First-principles data

crystal  symmetry  lab value  method  result
C12H10MnN4O10  C2/c  -  r2SCAN+rVV10  incompressibility 27 GPa
Co5HfSc4  P4/mmm  -  r2SCAN  average Bader volume of Sc 10.8 Å3; average Bader volume of Hf 13.8 Å3; average Bader volume of Co 19.7 Å3
AlPtMn  P63/mmc  -  r2SCAN  Al quadrupolar coupling magnitude 11.1 MHz; max. NQR freq. (Al) 3.33 MHz
Pd8Cu2In  C2/m  -  r2SCAN  volume 14.7 Å³ per atom
SnGaCuSe4  I-4  SnGaCuSe4 (tetragonal): band gap = 1.42 eV  HSE06  computed minimum direct energy gap 1.41 eV; computed Eg (with SOC) 1.31 eV; computed lowest direct bandgap including spin-orbit interaction 1.31 eV
RbNCl  P21/c  -  r2SCAN+rVV10  average Bader volume of Rb 28.6 Å3; average Bader volume of N 18.0 Å3; average Bader volume of Cl 39.9 Å3
SrTeSe2  Pm  -  r2SCAN+rVV10  average Bader volume of Sr 19.8 Å3; average Bader volume of Te 33.0 Å3; average Bader volume of Se 34.3 Å3
L10 AgSbTe2  -  AgSbTe2 (rocksalt (B1), disordered Ag/Sb, Fm-3m): bulk modulus = 45 GPa (powder, 300 K, high-pressure X-ray diffraction)  r2SCAN+rVV10  incompressibility 60 GPa
In4ZnSc5  P4/mmm  -  r2SCAN  first-neighbor distance r(Sc–Zn) 2.87 Å; first-neighbor distance r(Sc–In) 3.08 Å
CuRhLa  P-6m2  -  r2SCAN  EFG Vzz (Cu) 5.77 ×10²¹ V/m²; EFG asymmetry parameter η at the Cu site 0.00; Cu quadrupolar coupling magnitude 30.7 MHz; max. NQR freq. (Cu) 15.4 MHz
Ca2Pd5Ga2Al  P4/mbm  -  r2SCAN  resistivity × MFP, worst axis 21.7 ×10⁻¹⁶ Ω m²
Bi2CaF8  C2/m  -  r2SCAN  average Bader volume of Ca 12.6 Å3; average Bader volume of Bi 15.9 Å3; average Bader volume of F 13.4 Å3
C15H17F2NO  P-1  -  r2SCAN+rVV10  effective mass of electrons along the crystallographic a axis 1.3 m₀; effective mass of electrons at an angle of 11° to the crystallographic b axis 27 m₀
AlIr2La2  Cmce  -  r2SCAN  mean imaginary dielectric constant ε₂ due to interband transitions at wavelengths of 800 to 2500 nm 30
CrPd5Zn2  Pbam  -  r2SCAN  volume 14.5 Å³ per atom
GaAu2BaGe  I-4m2  -  r2SCAN  incompressibility 66 GPa